BaMn2As2 (I4/mmm): calculated and measured properties

Highest zone-center phonon (calculated without LO-TO splitting). Calculations give 239 cm⁻¹ with r2SCAN. Experiment gives 230 cm⁻¹ (tetragonal ThCr2Si2-type, single crystal, 300 K, infrared reflectivity).

Debye temperature. Calculations give 256 K with HSE06, 263 K with r2SCAN, 257 K with PBE0, 261 K with rVV10, 272 K with r2SCAN+D3, 247 K with RPBE, 269 K with MS2, 247 K with LAK, 263 K with PBE, 259 K with r2SCAN0, 302 K with LDA, 272 K with r2SCAN+rVV10, 231 K with BLYP and 281 K with PBEsol. Experiment gives 246 K (tetragonal ThCr2Si2-type, calorimetric, low-temperature heat capacity).

Band gap. Calculations give 0.00 eV with LDA (VWN), 0.28 eV with BLYP, 0.11 eV with optB88-vdW, 0.28 eV with RPBE, 0.69 eV with G0W0@r2SCAN, on the r2SCAN structure, 0.81 eV with PBEsol with ACBN0's U's, on the r2SCAN structure, 0.69 eV with GW (G0W0@r2SCAN), 1.18 eV with r2SCANh, 0.84 eV with PBEsol-1/2, on the r2SCAN structure, 1.69 eV with PBE0, 0.00 eV with PBEsol, 0.65 eV with PBE+U, 0.59 eV with r2SCAN and 0.93 eV with HSEsol. Experiment gives 0.86 eV (single crystal, infrared transmission).

Lattice constant c. Calculations give 13.32 Å with PBE, 13.54 Å with RPBE, 13.09 Å with vdW-DF-cx, 13.07 Å with LDA, 13.09 Å with PBE+D3, 13.03 Å with AM05, 13.56 Å with r2SCANh, 13.56 Å with PBE0, 13.49 Å with r2SCAN, 13.88 Å with B3LYP, 13.02 Å with PBEsol, 13.57 Å with HSE06, 13.77 Å with LAK and 13.32 Å with MS2. Experiment gives 13.468 Å (tetragonal ThCr2Si2-type, 300 K, neutron powder diffraction), 13.448 Å (ThCr2Si2-type tetragonal, powder X-ray diffraction), 13.415 Å (tetragonal ThCr2Si2-type, 10 K, neutron powder diffraction) and 13.473 Å (tetragonal ThCr2Si2-type, single crystal, 293 K, single-crystal x-ray diffraction).

Lattice constant a. Calculations give 4.26 Å with B3LYP, 4.099 Å with PBE, 3.79 Å with LDA, 4.135 Å with r2SCAN+D3, 4.167 Å with r2SCAN, 4.061 Å with revTPSS, 4.143 Å with HSE06+D3, 4.095 Å with rVV10, 4.083 Å with optB88-vdW, 4.208 Å with vdW-DF2, 4.221 Å with PBE0, 4.219 Å with HSE06, 4.01 Å with PBEsol and 4.045 Å with vdW-DF3-opt2. Measurements give 4.168 Å (tetragonal ThCr2Si2-type, 300 K, neutron powder diffraction), 4.169 Å (tetragonal ThCr2Si2-type, single crystal, 293 K, single-crystal x-ray diffraction) and 4.163 Å (ThCr2Si2-type tetragonal, powder X-ray diffraction).